Simulation summary

formula	symmetry	case	method	remark	result	lab value
Na2PdC2	P-3m1, No. 164	uniaxial strain ε = -2.4% along [0001]	DFT-HSE06	-	computed minimum vertical band gap 1.580 eV; energy difference ΔE with respect to the unstrained lattice 12.39 meV per atom; tension-positive uniaxial stress -9.158 GPa	unstrained Na2PdC2 (P-3m1): smallest direct gap 2.09 eV (powder, diffuse reflectance)
Hf5ZrO6	P-6, No. 174	shear strain of +4.5% between the [1-100] and [0001] directions	DFT-r2SCAN	-	mean nearest-neighbour (NN) spacing 2.145 Å; shortest Zr–neighbor distance in the first coordination shell 2.216 Å; maximum distance from Zr to its first-shell neighbors 2.314 Å	-
SnSi9	R3m, No. 160	in the GeSi9 lattice	DFT (LDA)	-	near-Fermi-level density of states (DOS, window half-width ≈ 0.2 eV) 0.079 states/eV per atom	-
BaLa2Au	P4mm, No. 99	-	r2SCAN+SOC	-	near-Fermi-level density of states (DOS, window half-width ≈ 0.2 eV) 1.312 states/eV per atom; average vF 2.575 10⁵ m/s	-
titanium disulfide (TiS2)	P21/c, No. 14	-	GFN1-xTB (tight binding)	without LO-TO splitting	ω_max(Γ) 384 cm⁻¹	-
Rb2AuH5	I4mm, No. 107	-	DFT-PBEsol	-	V/N 19 Å³ per atom	-
orthorhombic perovskite strontium plumbate	-	-	DFT-HSE06	-	computed band-gap energy 1.4 eV	band gap 1.76 eV (optical)
AlGaV2O8	C2/m, No. 12	-	DFT-r2SCAN	-	formation energy from the elements -2.6 eV atom⁻¹	-
Cs4Pt2S2TeSe	Cm, No. 8	-	DFT (LDA)	-	bulk modulus B0 35 GPa	-
ScZrRuIr	F-43m, No. 216	-	DFT-r2SCAN	-	near-Fermi-level density of states (DOS, window half-width ≈ 0.2 eV) 0.235 states/eV per atom; unscreened plasma energy averaged over polarisation directions 2.865 eV; orientation-averaged ρλ product 31.02 10⁻¹⁶ Ω m²	-
Ca2MgPd2	Immm, No. 71	under biaxial strain of +2.4% in the (001) plane	r2SCAN+D3(BJ)-ATM	-	V/N 23 Å³ per atom	-
BaRu2O6	P-31m, No. 162	-	DFT-PBEsol	-	near-Fermi-level density of states (DOS, window half-width ≈ 0.2 eV) 0.564 states/eV per atom; GH 33.48 GPa; modulus of elasticity (Hill average) 90.07 GPa; C11 206.5 GPa; C12 134.6 GPa; C13 57.45 GPa	-